| Crystal | Symmetry | Theory | Remark | Result | expt. |
|---|---|---|---|---|---|
| orthorhombic La6Zn2Ga | Fmmm | r2SCAN meta-GGA | - | plasma energy 3.51 eV; v_F,rms 4.54 ×10⁵ m/s; product of resistivity and mean free path 19.2 ×10⁻¹⁶ Ω m²; smallest principal plasma frequency 3.19 eV; ħω_p (max) 3.78 eV; resistivity × MFP along the best axis 16.9 ×10⁻¹⁶ Ω m² | - |
| monoclinic MnFeO4 | P2/c | r2SCAN+U | - | magnetization M 1.17 μB per atom | - |
| Ca2HgAs2 | Cmc21 | r2SCAN+rVV10 | - | convex hull distance ΔE_hull 0.0 meV atom⁻¹; cohesion energy 3.29 eV atom⁻¹; density 5.74 g/cc; spin-orbit-corrected formation energy per atom -1.050 eV atom⁻¹ | - |
| monoclinic Ta2O3(SeO3)2 | P21/c | r2SCAN meta-GGA | - | splitting of the top two valence bands 0.00 eV | - |
| Sc4IrPt3 | Pmmm | r2SCAN meta-GGA | - | Sc 3d PDOS at E_F (states/eV/Sc atom) 0.41; Ir 5d PDOS at E_F (states/eV/Ir atom) 0.25; Pt 5d PDOS at E_F (states/eV/Pt atom) 0.27 | - |
| Ge8Te7Se | R3m | r2SCAN+rVV10 shifted to the HSE06 gap | - | n(E ⊥ c) at 589 nm 5.59; n_c(589 nm) 6.21 | - |
| orthorhombic Sr2PtGe3 | Fmmm | r2SCAN meta-GGA | - | ⟨ε_2^inter⟩ (800–2500 nm) 20 | - |
| C10H9N3O4 | P-1 | r2SCAN+rVV10 | - | hole mass along an axis tilted 12° from [1−10] 5.1 m_e; hole effective mass at 15° from the normal to the ab plane 11 m_e; hole mass along an axis tilted 20° from [110] 46 m_e | - |
| triclinic C10H6N4O5Zn | P-1 | r2SCAN + spin-orbit coupling | - | spin-splitting energy ΔE (VB) 0.00 meV; spin-splitting parameter α of the valence band 0.00 eV Å; SOC-induced conduction-band spin splitting 0.00 meV; k-linear conduction-band spin-splitting coefficient 0.00 eV Å | - |
| rhombohedral RbLi6SbO6 | R-3m | r2SCAN meta-GGA | - | calculated minimum vertical band gap in the presence of SOC 4.16 eV | - |
| triclinic TlAg2UCl8 | P-1 | r2SCAN+U | - | calculated band-gap energy 0.59 eV | - |
| tetragonal Ba3Sc2O7 | I4/mmm | r2SCAN meta-GGA | - | CIE L* 25; CIE 1976 a* coordinate 11; yellowness (b*) -1; colour coordinate C* (CIELAB) 11 | - |
| D022 VPd3 | I4/mmm | r2SCAN meta-GGA | - | bulk modulus B_0 185 GPa | VPd3 (alloy, Fm-3m): bulk modulus 179.7 GPa (ultrasonic sound velocities at 10 MHz) |
| cubic ordered Ba0.5Ca0.5Pt2 | F-43m | r2SCAN meta-GGA | - | CIE L* 83; CIE 1976 a* coordinate -6; yellowness (b*) 20; colour coordinate C* (CIELAB) 20 | - |
| monoclinic NaCaMnBr5 | C2/c | r2SCAN+U+rVV10 | - | convex hull distance ΔE_hull 75 meV atom⁻¹; density 3.36 g/cc | - |
| BaAg6Al4 | P-6m2 | r2SCAN meta-GGA | - | bare Drude plasma energy 5.24 eV; minimum principal-axis bare plasma energy ħω_p,min 4.73 eV; ħω of the lowest plasmon 9.82 eV; localised surface plasmon Q factor (−ε_1/ε_2) for 633 nm light 0.94; percentage of solar radiation absorbed by an opaque slab 27 %; daylight transmittance of a 10 nm film 31 % | - |
| LaPd2CuGa2 | Cmmm | r2SCAN meta-GGA | - | electron occupation of the 5d subshell per lanthanum atom 2.1; occupied La 5d band center relative to the Fermi level -2.66 eV; electron occupation of the 4f subshell per lanthanum atom 0.2; occupied La 4f band center relative to the Fermi level -2.24 eV; electron occupation of the 4d subshell per palladium atom 9.3; occupied Pd 4d band center relative to the Fermi level -3.55 eV | - |
| monoclinic Fe2PS3 | Pm | r2SCAN meta-GGA | - | Fe 3d PDOS at E_F (states/eV/Fe atom) 0.15; P 3p PDOS at E_F (states/eV/P atom) 0.061; S 3p PDOS at E_F (states/eV/S atom) 0.063 | - |
| monoclinic La2Zn2Si | C2/m | r2SCAN meta-GGA | - | calculated band-gap energy 0.00 eV | - |
| tetragonal SrAl4Sb2O12 | I4/m | r2SCAN meta-GGA | - | electron occupation of the 2p subshell per oxygen atom 5.1; centroid of the occupied O 2p PDOS (E_VBM = 0) -2.58 eV | - |
| Ti5Sb3N | P63/mcm | r2SCAN meta-GGA | - | electron occupation of the 2p subshell per nitrogen atom 4.1; occupied N 2p band center relative to the Fermi level -5.16 eV | - |
| triclinic Cs2KCmF6 | P-1 | r2SCAN meta-GGA | - | avg. Bader charge (Cs) 0.92 e; avg. Bader charge (K) 0.89 e; average Bader charge of Cm 2.26 e; avg. Bader charge (F) -0.83 e | - |
| orthorhombic RbBi(SCN)4 | P21212 | r2SCAN meta-GGA | - | Bader volume averaged over Rb sites 29.5 Å3; Bader volume averaged over Bi sites 20.1 Å3; Bader volume averaged over C sites 10.8 Å3; Bader volume averaged over N sites 18.7 Å3; Bader volume averaged over S sites 30.0 Å3 | - |
| tetragonal TiNi4P2 | P42/mnm | r2SCAN meta-GGA | - | abs. cross section per particle volume (small sphere in water, 400–700 nm) 16 μm²/μm³; abs. cross section per particle volume (small sphere in water, 700–1350 nm) 5.9 μm²/μm³ | - |
| C12H24CdCl6N4O2 | P-1 | r2SCAN+rVV10 | - | bulk modulus B_0 20 GPa | - |
| Mg3Pd2Sn3 | Cmcm | r2SCAN meta-GGA | - | atomic volume 21.2 Å3/atom | - |
| tetragonal Mg14AgIn | P4/mmm | r2SCAN meta-GGA | - | avg. Bader charge (Mg) 0.51 e; avg. Bader charge (Ag) -3.74 e; avg. Bader charge (In) -3.45 e | - |
| TlCu6O8Br | Fm-3m | r2SCAN meta-GGA | - | D(E_F) 0.15 per eV per atom | - |
| TiTaCu2Si4 | P4mm | r2SCAN meta-GGA | - | D(E_F) 0.17 per eV per atom | - |
| tetragonal SrAg4As2 | P42/mnm | r2SCAN meta-GGA | - | bulk modulus B_0 74 GPa | - |
| triclinic Rb2TlTiI6 | P-1 | HSE06 hybrid DFT | - | calculated band-gap energy 2.35 eV | - |
| tetragonal Ru5Sn7 | I4mm | r2SCAN meta-GGA | metallic, and in good metals electrons carry most of the heat | Pugh's ratio B/G 2.52; compressional wave velocity 4.81 km s⁻¹; speed of sound (transverse waves) 2.45 km s⁻¹; mean sound velocity v_m 2.75 km s⁻¹; Debye temperature 303 K; lower limit of lattice thermal conductivity 0.74 W/(m·K) | - |